We ran DFT (r2SCAN) on AgSn3 (space group P-3m1) and found that its volume per atom is 24.7 Å³ per atom.

We ran DFT (r2SCAN) on NaCl-type InTe and found that its electrical resistivity at 300 K is 24.9 μΩ·cm.

When A15 SbTa$_3$ is calculated with DFT-LDA, the near-Fermi-level density of states (DOS, window half-width ≈ 0.2 eV) is 0.335 states/eV per atom.

When ordered GaSb$_{0.75}$As$_{0.25}$ (space group P-43m) is calculated with DFT (PBEsol), the near-Fermi-level density of states (DOS, window half-width ≈ 0.4 eV) is 0.040 states/eV per atom, the G$_{VRH}$ is 32.77 GPa, the Young's modulus (Voigt–Reuss–Hill average) is 82.04 GPa, the ω$_{max}$(Γ) of the simulation cell is 230.2 cm-1, the enthalpy of mixing ΔH$_{mix}$ from the F-43m end members GaSb and GaAs is 21.43 meV per atom and the Poisson's ratio (Hill) is 0.252.

We ran DFT (r2SCAN) on ordered Ba$_{0.375}$Sr$_{0.625}$ (space group I4/mmm) and found that its formation energy is 0.01 eV/atom.

When bcc Cr is calculated with DFT (PBEsol), the c$_{44}$ is 101.4 GPa, the Poisson's ratio (Hill) is 0.301, the longitudinal sound velocity v$_l$ (polycrystalline) is 7.677 km s⁻¹, the transverse elastic wave velocity in the polycrystal is 4.093 km s⁻¹ and the θ$_D$ from the mean sound velocity is 609.9 K. In experiments on it, the C44 is 99 GPa (bcc, 298 K), the Poisson's ratio is 0.21 (293 K), the longitudinal speed of sound is 6.608 km/s (polycrystal, 293 K), the transverse speed of sound is 4.01 km/s and the Debye temperature is 630 K (calorimetric, low-temperature limit).

When BrRb (space group Fm-3m) (fixed RbCl cell) is calculated with DFT (PBEsol), the nearest-neighbor distance averaged over all atoms is 3.273 Å and the average distance from the Br site to its 6 nearest neighbors is 3.273 Å.

When Al$_3$Ni (space group P-6m2) is calculated with DFT (PBEsol), the c$_{33}$ is 197.6 GPa, the c$_{44}$ is 17.04 GPa, the Poisson's ratio (Hill) is 0.386, the longitudinal sound velocity v$_l$ (polycrystalline) is 5.865 km s⁻¹, the transverse elastic wave velocity in the polycrystal is 2.527 km s⁻¹ and the θ$_D$ from the mean sound velocity is 350.7 K.

When Cu$_2$La (space group P6/mmm) (+0.8% uniaxial deformation along [0001]) is calculated with DFT (PBEsol), the volume per atom is 19.8 Å³ per atom. When unstrained Cu2La (P6/mmm) is measured, the volume is 20.76 Å³/atom (diffraction).

When δ-Al$_3$Pd$_2$ is calculated with DFT (PBEsol), the electrical resistivity at 300 K is 6.3 μΩ·cm.

We ran DFT (PBEsol) on MoZr (space group Pm-3m) and found that its crystallographic density D$_x$ is 8.655 g/cc, its nearest-neighbor distance averaged over all atoms is 2.857 Å, its cell length a is 3.299 Å and its average distance from the Zr site to its 8 nearest neighbors is 2.857 Å.

When BiLa$_2$ (space group I4/mmm) is calculated with PET-OMAD-S (machine-learned potential), the lowest ω$_{opt}$(Γ) (< 0 if imaginary) is 33.87 cm-1.

When 2H-SeZn is calculated with DFT (PBE), the c$_{33}$ is 110.3 GPa, the c$_{44}$ is 22.36 GPa, the Poisson's ratio (Hill) is 0.297, the longitudinal sound velocity v$_l$ (polycrystalline) is 4.254 km s⁻¹, the transverse elastic wave velocity in the polycrystal is 2.284 km s⁻¹ and the θ$_D$ from the mean sound velocity is 264.8 K. As measured, SeZn (F-43m) has a Poisson's ratio of 0.28 (polycrystal, CVD), a longitudinal speed of sound of 4.27 km/s (298 K), a transverse speed of sound of 2.46 km/s and a Debye temperature of 289 K (calorimetric, low-temperature heat capacity).

When KS$_2$Y (space group R-3m) (biaxially strained by +0.75% in the (0001) plane) is calculated with SevenNet-l3i5+D3(BJ) (machine-learned potential), the elastic strain energy is 0.809 meV per atom and the average in-plane stress (tensile positive) is 0.681 GPa.

We ran PET-MAD-S 1.6 (machine-learned potential) on CHfMo (space group P3m1) and found that its compression modulus is 211 GPa.

We ran PBEsol+D3 on cubic BaCl2 (space group Fm-3m) (at 4 GPa) and found that its m$_h$* (harmonic average over directions) is 0.959 m0.